Calculated properties

CoMnP (P-62m), -0.75% uniaxial strain along [1-100] / GGA-PBEsol / a 5.739 Å / c 3.397 Å / density ρ 7.412 g/cm³ / mean nearest-neighbor separation 2.238 Å / shortest Co nearest-neighbour distance 2.173 Å / maximum first-shell bond length around cobalt 2.250 Å
C2Si3Sn (P3m1), at 2 GPa / rev-vdW-DF2 / a 3.070 Å / c 10.58 Å / density ρ 4.364 g/cm³ / mean nearest-neighbor separation 2.029 Å / shortest C nearest-neighbour distance 1.862 Å / maximum first-shell bond length around carbon 1.918 Å
Ga3InN4 (Pm) / GGA-PBE / a 5.384 Å / unit cell dimension b 3.301 Å / c 5.754 Å / density ρ 6.171 g/cm³ / mean nearest-neighbor separation 1.986 Å / cell angle beta (conventional cell) 90.09 °
Ba3Cd2Sb4 (C2/m) / GGA-PBE / a 18.13 Å / unit cell dimension b 4.933 Å / c 7.823 Å / density ρ 5.753 g/cm³ / mean nearest-neighbor separation 3.138 Å / cell angle beta (conventional cell) 112.0 °; vs experimental value: a = 17.835, b = 4.867, c = 7.684 Å (120 K, X-ray diffraction, on the paper's own axes)
BiIn2Sb (P4mm) / PBE+D3(BJ) / a 4.870 Å / c 4.817 Å / density ρ 8.146 g/cm³ / mean nearest-neighbor separation 3.064 Å
Ge4Si5Sn3 (P3m1), -0.5% biaxial strain in the (0001) plane / GGA-PBEsol / a 4.055 Å / c 20.29 Å / density ρ 4.524 g/cm³ / mean nearest-neighbor separation 2.456 Å / shortest Si nearest-neighbour distance 2.370 Å / maximum first-shell bond length around silicon 2.530 Å
delta-H2Ti / GGA-PBE / a 4.420 Å / density ρ 3.836 g/cm³ / mean nearest-neighbor separation 1.914 Å; vs experimental value: a = 4.475 Å (cubic, 300 K), density = 3.752 g/cm³ (fcc)
Hf2N6Nb3Zr (P3m1), +2% biaxial strain in the (0001) plane / LDA / a 3.195 Å / c 14.98 Å / density ρ 10.17 g/cm³ / mean nearest-neighbor separation 2.215 Å / shortest Hf nearest-neighbour distance 2.215 Å / maximum first-shell bond length around hafnium 2.235 Å
As2CaCoNi (I-4m2), +1% biaxial strain in the (110) plane / GGA-PBEsol / a 3.984 Å / c 10.12 Å / density ρ 6.363 g/cm³ / mean nearest-neighbor separation 2.475 Å / shortest Ni nearest-neighbour distance 2.322 Å / maximum first-shell bond length around nickel 2.322 Å
Co2Ni2Si5Ti3 (Pmm2) / GGA-PBE / a 3.834 Å / unit cell dimension b 3.898 Å / c 11.37 Å / density ρ 5.073 g/cm³ / mean nearest-neighbor separation 2.372 Å
ZrGeTe4 (Cmc21) / r²SCAN+D3(BJ) / a 4.006 Å / unit cell dimension b 16.16 Å / c 11.06 Å / density ρ 6.257 g/cm³ / mean nearest-neighbor separation 2.732 Å / shortest Ge nearest-neighbour distance 2.682 Å; vs experimental value: a = 3.979, b = 15.93, c = 10.996 Å (150 K, diffraction, on the paper's own axes)
Ag2AsFO3 (C2/c), -3% uniaxial strain along [100] / GGA-PBEsol / a 9.474 Å / unit cell dimension b 5.465 Å / c 15.28 Å / density ρ 6.037 g/cm³ / mean nearest-neighbor separation 1.880 Å / shortest Ag nearest-neighbour distance 2.270 Å